DFT results

Q: What does PBE0@PBE give for Ge3Si in R3m, no. 160 (-1.5% biaxial strain parallel to (0001))?
A: The theoretical smallest direct gap is 1.833 eV.

Q: What does HSE03 give for Pb2HfTiO6 in I4mm, no. 107 (under 7.5 GPa)?
A: The theoretical smallest direct gap is 3.518 eV.

Task: estimate the HSE06@PBE result for PHF2 in P2_12_12_1, no. 19 (-0.75% biaxial strain parallel to (001)).
Answer: theoretical smallest direct gap 4.202 eV

Experimentally, CaF2 (Fm-3m) has a smallest direct gap of 12.1 eV (far-UV reflectance).
Q: What does r2SCAN give for CaF2 in Fm-3m?
A: The theoretical smallest direct gap is 8.360 eV.

Task: estimate the GW (G0W0 from PBE) result for ScGaN2 in P3m1.
Answer: theoretical smallest direct gap 2.853 eV

Task: estimate the HSE06@PBE result for In2GaAl2Sb5 in Cm, no. 8.
Answer: theoretical smallest direct gap 0.910 eV

Q: What does PBE give for a two-dimensional (2D) nanosheet of MgPbO2 (isotropic in-plane strain of +1.5%)?
A: The theoretical smallest direct gap is 3.332 eV.

Task: estimate the PBE0@PBE result for MgCd2S3 in Imm2, no. 44 (same cell size and shape as MgCd2Se3).
Answer: theoretical smallest direct gap 2.995 eV

Task: estimate the PBEsol result for GeSiO4 in P63.
Answer: theoretical smallest direct gap 4.437 eV

Q: What does HSE06@PBE give for a two-dimensional (2D) nanosheet of Hf2Se3S?
A: The theoretical smallest direct gap is 1.327 eV.

Task: estimate the HSE06@PBE result for a two-dimensional (2D) nanosheet of Hg2WO4.
Answer: theoretical smallest direct gap 4.138 eV

Task: estimate the PBE+D3(BJ) result for Ga4Se3S in R3m, no. 160.
Answer: theoretical smallest direct gap 0.922 eV

Task: estimate the HSE03 result for ZnSiO3 in Cm, no. 8.
Answer: theoretical smallest direct gap 2.201 eV

Q: What does GW (G0W0 from PBE) give for Zr2Fe2AsI in R3m, no. 160 (sheared by +3.6% between the [1-100] and [0001] axes)?
A: The theoretical smallest direct gap is 0.231 eV.

Experiment gives CdSnO3 (Pnma) a band gap of 3.0 eV (powder).
Q: What does GW (G0W0 from PBEsol) give for CdSnO3 in R32, no. 155?
A: The theoretical smallest direct gap is 1.533 eV.

When unstrained SiC (3C, F-43m) is measured, the smallest direct gap is 6.0 eV (298 K).
Q: What does GW (G0W0 from PBEsol) give for SiC in P3m1 (+3.38% shear strain between [0001] and [1-100])?
A: The theoretical smallest direct gap is 3.700 eV.

Q: What does HSE06@PBE give for Al4PAs2Sb in Pmm2, no. 25?
A: The theoretical smallest direct gap is 1.622 eV.

Task: estimate the PBEsol result for RbH in Fm-3m, no. 225 (same cell size and shape as KH).
Answer: theoretical smallest direct gap 2.478 eV

Q: What does WC give for Zr3TiO8 in P-43m?
A: The theoretical smallest direct gap is 3.428 eV.

Task: estimate the HSE06 result for CdZnS2 in P3m1, no. 156.
Answer: theoretical smallest direct gap 2.526 eV

Q: What does r2SCAN+D3(BJ) give for moschelite (HgI) in I4/mmm, no. 139 (-0.75% uniaxial strain parallel to [100])?
A: The theoretical smallest direct gap is 2.186 eV.

Task: estimate the PBE0 result for GeSi3 in Cm, no. 8 (under uniaxial strain of +2% in the [001] direction, other dimensions fixed).
Answer: theoretical smallest direct gap 1.655 eV

Q: What does LDA give for Cd3S2Se in Cm, no. 8?
A: The theoretical smallest direct gap is 0.679 eV.

Experimentally, GaP (P63mc) has a band gap of 2.19 eV (nanostructure, film, 10 K, photoluminescence excitation).
Q: What does PBE give for wurtzite GaP in P6_3mc, no. 186?
A: The theoretical smallest direct gap is 1.278 eV.

Task: estimate the HSE06 result for CuBiO2 in Immm, no. 71 (-2.25% biaxial strain parallel to (010)).
Answer: theoretical smallest direct gap 1.690 eV

Q: What does PBE0@PBE give for GeSiS4 in I-4, no. 82 (+3% uniaxial strain parallel to [001])?
A: The theoretical smallest direct gap is 4.314 eV.

In experiments on In0.5Al0.5P (zincblende random alloy, F-43m), the smallest direct gap is 2.6 eV (film, low-temperature optical absorption).
Task: estimate the HSE03 result for InAlP2 in R3m, no. 160 (-1% biaxial strain parallel to (0001)).
Answer: theoretical smallest direct gap 1.826 eV

Q: What does LAK give for ZrTiSe4 in P-4m2?
A: The theoretical smallest direct gap is 0.500 eV.

Q: What does SCAN give for LiAlHf2O6 in Pmm2, no. 25?
A: The theoretical smallest direct gap is 3.111 eV.

Q: What does rev-vdW-DF2 give for BaSnO2 in P4mm, no. 99?
A: The theoretical smallest direct gap is 1.195 eV.

Q: What does PW91 give for Sc2InN3 in C2/m, no. 12?
A: The theoretical smallest direct gap is 1.195 eV.

Q: What does HSE06 give for Mg4Sn3SiP8 in P3m1, no. 156?
A: The theoretical smallest direct gap is 0.179 eV.